Simulation summary

Q: What does DFT (r2SCAN) give for h-lutetium manganite (space group P63cm, No. 185)?
A: The net moment is 0.3 μB/atom.

Q: What does DFT (PBE) give for C15 GdFe2 (space group Fd-3m)?
A: The net moment is 1.2 μB/atom.
Measurements on it find a net moment of 1.31 μB/atom (at 5 K, by SQUID magnetometry, on a polycrystal).

Task: estimate the AM05 result for wolframite-type manganese tungstate (remark: in its own antiferromagnetic order).
Answer: net moment 0.0 μB/atom

Task: estimate the r2SCANh result for clinopyroxene LiCrGe2O6 (space group P21/c, No. 14).
Answer: net moment 0.3 μB/atom